Simulation summary

r²SCAN gives Ga2AlB2As5 (space group No. 8) a volume per atom of 19 A^3/atom. GGA-PBEsol predicts that thortveitite-type Mg2As2O7 (space group C2/m) has a volume per atom of 12 A^3/atom. Experimentally, it has a volume of 11.77 Å³/atom (diffraction). PET-OMat-S (machine-learned potential) gives LaScWO6 (space group P312) a volume per atom of 14 A^3/atom. r²SCAN+D3(BJ) predicts that C9H8BrNO (space group No. 2) (at p = 4 GPa) has a volume per atom of 9 A^3/atom. Experimentally, C9H8BrNO (P-1) at ambient pressure has a volume of 10.67 Å³/atom (298 K, diffraction).